formula	space group	case	functional	result	observed
C4H9NO4Se	Pc, no. 7	under 3 GPa	HSE06+D3(BJ)	computed lowest direct band-gap energy E_dir 5.093 eV; reciprocal of the direction-averaged inverse hole effective mass 1.554 m₀	-
zinc(II) oxide	-	[11-20]–[1-100] shear strain: +1.5%	hybrid DFT (HSE06)	computed lowest direct band-gap energy E_dir 2.454 eV; reciprocal of the direction-averaged inverse hole effective mass 0.722 m₀; strain energy per atom 0.393 meV atom⁻¹; shearing stress 0.683 GPa	unstrained ZnO (P63mc): band gap = 3.2 eV (300 K), hole mass = 0.59 m_e (overall value)
Lu2SeO5	Aem2, no. 39	in the unit cell of Bi2SeO5	r2SCAN+rVV10	computed lowest direct band-gap energy E_dir 4.397 eV	-
C16H4F6P2Se2	P-1, no. 2	under 3 GPa	HSE12	computed lowest direct band-gap energy E_dir 2.156 eV; reciprocal of the direction-averaged inverse hole effective mass 1.534 m₀	-
HfPt2S2Se4	P3m1	-2.4% biaxial strain in the (0001) plane, other dimensions held	sX-LDA	computed lowest direct band-gap energy E_dir 1.216 eV	-
Ba4Sr3MgGe4	Pm, no. 6	-	GW (G₀W₀@r2SCAN)	computed lowest direct band-gap energy E_dir 0.470 eV	-
α-cadmium diphosphide	-	under 4 GPa	hybrid DFT (HSE06)	computed lowest direct band-gap energy E_dir 2.574 eV; reciprocal of the direction-averaged inverse hole effective mass 0.537 m₀	CdP2 (P43212) at ambient pressure: band gap = 2.06 eV (single crystal, 300 K)
laughing gas	Pnma, no. 62	under 4 GPa	HSE06+D3	computed lowest direct band-gap energy E_dir 7.460 eV	-
magnesium orthogermanate	I-42d, no. 122	(001) in-plane biaxial strain of +3%, no out-of-plane cell relaxation	DD-r2SCANH	computed lowest direct band-gap energy E_dir 6.654 eV	Mg2GeO4 (spinel, Fd-3m): optical gap = 5.1 eV (film, spectroscopic ellipsometry)
Sn3SSe5	Cm	-	hybrid DFT (HSE06)	computed lowest direct band-gap energy E_dir 1.456 eV	Sn3SSe5 (alloy, P-3m1): optical gap = 1.41 eV (300 K, piezoreflectance)
Ga3Al2As5	I-4m2	-1% biaxial strain in the (001) plane	DFT (PBEsol)	computed lowest direct band-gap energy E_dir 0.971 eV	Al0.40Ga0.60As (alloy, F-43m): band gap = 1.92 eV (film, 296 K, band-edge photoluminescence peak energy, composition by AES)
ordered Hf0.5Zr0.5I2Cl	C2, no. 5	(001) in-plane biaxial strain of +2%, no out-of-plane cell relaxation	HSE06+D3(BJ)	computed lowest direct band-gap energy E_dir 0.747 eV	-